First-principles data

According to VASP (HSE06) and PyCCE, NV⁻ in 3C-SiC at (0, 0, +1)% strain, 0.53% ¹³C and 10% ²⁹Si has a Fermi contact hyperfine coupling a of ¹³C at C1 of 54.1 MHz, a nuclear spin memories per defect of 0.970 and a T_2,Ramsey of 1.56 µs. According to DFT (r2SCAN), rhombohedral NaAlC2O6 in R-3 has a heat of formation of -2.09 eV per atom. According to DFT-PBE, a tetragonal Al2Hf2MgLi(111) slab in P-4m2 has a vacuum work function of 3.99 eV. According to DFT-PBE, tetragonal Fe2ThSi2 in I4/mmm (NSP calculation) has a theoretical density of 8.45 g/cm³, a cohesive energy (E_coh) of 5.75 eV per atom and a DOS at the Fermi level of 0.70 per eV per atom. According to r²SCAN+rVV10, orthorhombic Cu2K2Te5 in Cmcm has a net magnetic moment μ of 0.00 μ_B/atom. At the VASP (PBEsol with hybrid band edges) level, magnesium-doped GaSe with a dopant concentration of 10^16.55 cm⁻³, grown at 550 °C and anion share 1 (remark: in holes, at the solubility limit) shows a log10 of the doping limit in cm⁻³ of 14.96. According to DFT (r2SCAN), In2O3: In2O3 with 1 Al, 1 N and 2 H added, and 1 In removed, in charge state −1, structure 67b3df has an energy change from the start of -1.28 eV. At the r²SCAN+rVV10 level, cubic Tl2Pt in Fm-3m shows a volume of 24.0 Å³/atom. In the lab, Tl2Pt (I4/mcm) shows a volume of 21.58 Å³/atom (diffraction). According to our DFT code (LDA), TiC/HfO2 (2.9 nm)/SiO2 (0.4 nm) stack with 3 N in the O plane, 4 Ga in the contact plane and 3 B in the second plane has a V_GS(th) of 0.477 V, a log10 gate leakage of -8.23 A/cm², a channel charge density of 3.38 10¹²/cm², an effective workfunction of 4.68 eV and an ideal work of adhesion of 5.17 J m⁻². According to DFT (r2SCAN), rhombohedral Ru4FeSi5 in R-3m has a heat of formation of -0.54 eV per atom. According to HSE (33% exact exchange) defect energies in mass action, sodium-doped SnSe with a dopant concentration of 10^18.63 cm⁻³, grown at 300 °C and anion share 1 has a log10 of the free hole concentration p in cm⁻³ of 18.64, a base-10 logarithm of the compensating charge per cubic centimeter of 12.79 and a chemical-potential supersaturation of -0.0300 eV. According to DFT-PBE, a trigonal Sn2Cs(0001) slab in P-3m1 has a vacuum work function of 1.39 eV. At the DFT (r2SCAN) level, KEuO2 in R-3m shows a heat of formation of -2.56 eV per atom. According to r²SCAN+rVV10, tetragonal gold(I) bromide (AuBr) in P42/ncm has a net magnetic moment μ of 0.00 μ_B/atom. According to r²SCAN with independent particles and HSE06's gap, at long wavelengths, calcite-type aluminum orthoborate (gap: HSE06, wavelength: 193, thickness: 500) has a zero-frequency IPA refractive index n(0) of 1.71 and an independent-particle birefringence Δn in the long-wavelength limit of 0.067. According to hybrid DFT (HSE06), KNaO2 in P63/mmc has a calculated E_g (direct) of 3.59 eV. According to DFT-PBE, LaAuSi in P63/mmc has a theoretical density of 8.56 g/cm³, a signed distance to the hull of all other phases (positive above) of -69 meV per atom, a cohesive energy (E_coh) of 4.80 eV per atom and a DOS at the Fermi level of 0.46 per eV per atom. According to DFT-PBE, an orthorhombic PbYBa(101) slab in Pnma has a vacuum work function of 2.31 eV. According to DFT (r2SCAN), the (01-12) surface of Li2Al3SbO8 in R-3m has a surface energy per unit area of 1.43 J m⁻². According to DFT (r2SCAN), SiO2: α-quartz with 1 B added, and 1 O and 1 Si removed, in charge state −1, structure 019293 has an energy change from the start of -4.51 eV. According to our DFT code (PBEsol), Si: silicon with 1 B added and 3 Si removed, in charge state −2, structure 608013 has an energy change from the start of -1.37 eV. According to DFT (r2SCAN), Mn3AlC in Pm-3m has a largest atomic magnetic moment of 2.96 μB, a saturation magnetisation μ_0M_s of 0.00 T, a spin polarization ratio at the Fermi energy (absolute value) of 0.0 % and an E(lowest non-FM order) − E(FM) of -16.3 meV per magnetic atom. Measurements on Mn3AlC (Pm-3m) find an ordered moment of 1.25 μB (perovskite type, for Mn) and a saturation moment per atom of 0.75 μB (cubic perovskite). According to DFT (r2SCAN), Li8HgCd3Cl16 in Pm has a calculated E_g (direct) of 2.51 eV. According to VASP (PBEsol), WS2, doped with 10^20.7 cm⁻³ Ta, grown at 800 °C with anion share 0.7 and 10^−3.5 bar of hydrogen, annealed at 425 °C (remark: hydrogen from H2 or its compound with the anion, whichever gives it the lower chemical potential; an upper limit) has a base-10 logarithm of the compensating charge per cubic centimeter of 12.